Simulation summary

* Sn2PtS6 (No. 12), sheet, 1 ML: HSE06+D3 electron effective mass 0.70 m_0
* IrFe3Ru5 (No. 44): HSE06 magnetization M 0.8 Bohr magnetons per atom
* Au2Al, (001) film, ≈11 Å thick, Au → Cu substitution at the outermost Au sites: HSE06 calculated energy gap 0.0 eV
* Ta3Pd (No. 65), (100) facet, slab thickness = 10.3 Å: r2SCAN+SOC (remark: doubtful: it includes the strain energy of another functional's geometry) γ_surf 2.8 J m-2
* TiNbO4 (No. 8), N at the O position (site 7 of 9), 8.33% N doping: r2SCAN lattice parameter a 8.983 Å, b 6.662 Å, lattice parameter c 7.311 Å, mean distance between the dopant and its 3 nearest neighbours 1.957 Å, ΔV/V (per-atom volumes) 0.461 %
* NaGaAs (C2/m), neutral Ga vacancy, 36-atom cell: r2SCAN (remark: doubtful) net spin magnetisation per cell 0.500 μ_B, largest single-site spin moment (m_max) 0.101 μ_B
* TaNb5W2 (I4/mmm), (100) surface, 4.6 Å film: HISS (remark: doubtful: it includes the strain energy of another functional's geometry) γ_surf 2.9 J m-2
* Sr2Pd4InAs3 (No. 21), La at the Sr position, substituted fraction x = 1/6: optB88-vdW electronic DOS in a window of about ±0.4 eV centered on the Fermi energy 0.536 states/eV per atom
* lead carbonate (PbCO3) (No. 155): HSE06 volume per atom 15 Å³ per atom [experimental value: PbCO3 (Pnma): volume = 13.54 Å³/atom (diffraction)]
* IrCoGa2 (No. 123), (110) facet, slab thickness = 4.2 Å: PBEsol magnetization M 0.3 Bohr magnetons per atom
* Cu3SnO4 (I4mm): LDA (remark: doubtful: it includes the strain energy of another functional's geometry) SnO–CuO mixing energy (P4/nmm endmembers as reference) 53.26 meV per atom
* bismuth selenobromide (BiSeBr), neutral Se vacancy in a sheet, cell size N_atoms = 36: PBEsol (remark: doubtful) ionization potential 5.8 eV